First-principles data

HfSn2S5Se, two-dimensional structure
functional: WC
remark: doubtful
ionization energy: 6.1 eV

TiNbGe2Si2 [F222, No. 22], same cell size and shape as TiVGe2Si2
functional: r2SCAN meta-GGA
density of states within about 0.2 eV of the Fermi level: 0.231 states/eV per atom

Tl4Ga4Se6TeS [Amm2, No. 38]
functional: DFT (PBE)
hole mass (harmonic mean over directions): 0.703 m_e

In2GaAl2Sb5 [Cm]
functional: DFT (PBEsol)
electron effective mass: 0.03 electron masses

Co2SiGe [Pmc2_1, No. 26], +1.6% uniaxial deformation along [100]
functional: DFT (PBEsol)
density of states within about 0.2 eV of the Fermi level: 0.711 states/eV per atom

Ga6Al2NP7 [Pm, No. 6], (100) in-plane biaxial strain of -1.6%
functional: DFT (PBE)
lattice constant a: 9.359 Å
lattice constant b: 3.756 Å
lattice constant c: 9.181 Å
density: 3.823 g/cm³
mean distance to the nearest neighbour: 2.262 Å
shortest distance from P to its first shell of neighbours: 2.322 Å

HfGe2TaO8 [C222, No. 21]
functional: MACE-MPA-0 (machine-learned potential)
remark: without LO-TO splitting
highest zone-center phonon: 783 cm⁻¹

Pb2HfTiO6 [P4/mmm, No. 123], at 4 GPa
functional: DFT (PBEsol)
calculated smallest direct gap: 1.560 eV

SnGeSi2O8 [Pmmm], +1% biaxial strain in the (001) plane
functional: DFT (PBEsol)
longest distance from Si to its first shell of neighbours: 1.933 Å
strain normal to the (001) plane: -0.296 %

W3MoSe7Te [Cm, No. 8], +2.25% shear deformation between [001] and [010]
functional: PBE0
calculated smallest direct gap: 2.334 eV

Hf2TiNbN4 [Cmmm, No. 65], (001) in-plane biaxial strain of +1%
functional: revTPSS
density of states within about 0.2 eV of the Fermi level: 0.399 states/eV per atom

Ti5Al2C3 MAX phase, (0001) in-plane biaxial strain of +2%
functional: DFT-LDA
lattice constant a: 3.084 Å
lattice constant c: 47.27 Å
density: 4.214 g/cm³
mean distance to the nearest neighbour: 2.242 Å
shortest distance from C to its first shell of neighbours: 2.061 Å
longest distance from C to its first shell of neighbours: 2.183 Å
experiment: unstrained Ti5Al2C3 (R-3m): a = 3.064, c = 48.23 Å (powder, X-ray diffraction)

SrPbTi2O6 [I4mm, No. 107]
functional: GW (G0W0 from PBE)
calculated smallest direct gap: 3.517 eV

monoclinic Li2ZrO3, (001) in-plane biaxial strain of +1.5%
functional: rigid-ion Morse (force field)
volume: 10 Å³ per atom

211 MAX phase V2AlC
functional: rVV10
volume: 12 Å³ per atom

ZnInGaTe4 [C2, No. 5], (001) in-plane biaxial strain of -3%
functional: LAK
calculated band gap: 1.2 eV

Ga3As2Sb [C222, No. 21]
functional: PET-OMat-S (machine-learned potential)
volume: 26 Å³ per atom

Zr4TaC5 [I4/mmm, No. 139]
functional: DFT (PBEsol)
density of states within about 0.2 eV of the Fermi level: 0.203 states/eV per atom

Pt2GeSi [Pmc2_1, No. 26]
functional: PW91
density of states within about 0.2 eV of the Fermi level: 0.246 states/eV per atom

SiGe3O8 [P3m1, No. 156]
functional: DFT (PBE)
lattice constant a: 5.594 Å
lattice constant c: 9.163 Å
density: 2.500 g/cm³
mean distance to the nearest neighbour: 1.693 Å

HfSi3C4 [P-4m2, No. 115]
functional: GFN1-xTB (tight binding)
lowest optical phonon at the zone centre (negative if imaginary): 96.26 cm⁻¹

Si5C4Ge [P3m1, No. 156], at 4 GPa
functional: GFN1-xTB (tight binding)
density of states within about 0.2 eV of the Fermi level: 0.183 states/eV per atom

IrCoNiSi6 [I4mm, No. 107], (001) in-plane biaxial strain of +1.5%
functional: DFT (PBE)
density of states within about 0.2 eV of the Fermi level: 0.285 states/eV per atom
energy relative to the unstrained cell: 2.734 meV/atom
mean in-plane stress, positive in tension: 2.126 GPa

InVTe3 [P3m1], +1% biaxial strain in the (0001) plane
functional: DFT-LDA
magnetic moment: 0.4 μB per atom